## orthorhombic InPO4 [Pnma]
hybrid DFT (HSE06) results
cell volume per atom: 12.5 Å^3/atom
observed: InPO4 (Cmcm): volume = 11.75 Å³/atom (diffraction)

## rhombohedral scandium indium telluride ScInTe2 [R-3m]
hybrid DFT (HSE06) results
density: 5.56 g/cm3
E_hull (compound itself excluded from the hull): 25 meV atom⁻¹

## rhombohedral Sr7Sn(BO3)6 [R-3]
DD-r²SCANH with spin-orbit coupling results
Eg^dir − Eg (DD-r2SCANH): 0.07 eV

## tetragonal zirconium vanadium arsenide ZrVAs [I4/mmm]
DFT (r2SCAN) results
shear modulus: 73 GPa
E-modulus: 189 GPa

## orthorhombic rubidium nickel gold oxide Rb2NiAuO4 [Amm2]
Meep, on r²SCAN with the gap of HSE06 results
ER of the wire-grid polarizer (WGP) at 248 nm: 4.2 dB
248 nm transmittance as a wire-grid polarizer: 83 %

## Cs2ZnZrSe4 [Fddd]
r²SCAN+rVV10 results
cell volume per atom: 35.1 Å^3/atom

## TbNiGa4 [Cmcm]
DFT (r2SCAN) results
density: 8.18 g/cm3
E_hull (compound itself excluded from the hull): 4 meV atom⁻¹
DOS(EF): 0.30 per eV per atom

## orthorhombic ordered Sn0.75Ge0.25O2(0 0 1) [Immm]
DFT (r2SCAN) results
surface energy: 1.21 J/m^2

## rhombohedral potassium lithium tantalum oxide KLi6TaO6 [R-3m]
hybrid DFT (HSE06) results
computed band gap: 6.22 eV

## trigonal silver tin antimonide AgSn2Sb3 [P-3m1]
DFT (r2SCAN) results
hyperbolic bandwidth: 0.00 eV
C* (CIE L*C*h): 0.0
lightness index L*: 92.5
colour coordinate a*: 0.00
CIE b*: 0.0
plasma energy (minimum over polarisation directions): 6.92 eV

## orthorhombic Au-Pb compound Au4Pb3 [Cmcm]
DFT (r2SCAN) results
remark: with spin-orbit coupling
E_hull (compound itself excluded from the hull): 44 meV atom⁻¹

## trigonal Yb-Mg-Bi compound YbMg2Bi2 [P-3m1], temperature: 300, mass of: Yb, mass: 40.0
Boltzmann equation in r²SCAN, with Yb's mass set to 40 results
average frequency-normalised phonon broadening at room temperature from Boltzmann transport in r2SCAN with a modified mass for one element: 1.47 %
share of κ_lat due to interband phonon tunnelling at room temperature (r2SCAN, Boltzmann equation, mass substitution on one element): 1.00 %
four-phonon scattering fraction for heat-carrying modes at room temperature from the Boltzmann transport equation with r2SCAN and an altered atomic mass for one element: 13.0 %
phonon MFP at 50% κL accumulation at room temperature from the r2SCAN BTE with the atomic mass of one element modified: 60.1 nm

## KOsF6 [R-3]
r²SCANh results
remark: the magnetic order is undecided
net magnetic moment μ: 0.00 μB per atom

## K4Ni3O6 [P1]
r²SCAN+U results
density: 3.37 g/cm3
E_hull (compound itself excluded from the hull): 1 meV atom⁻¹

## SrRhP [P21/c]
Meep, on r²SCAN+rVV10 results
ER of the wire-grid polarizer (WGP) at 365 nm: 17.5 dB
365 nm transmittance as a wire-grid polarizer: 64 %

## C2F6 [C2/m], (110) surface
r²SCAN+rVV10 results
surface energy: 0.09 J/m^2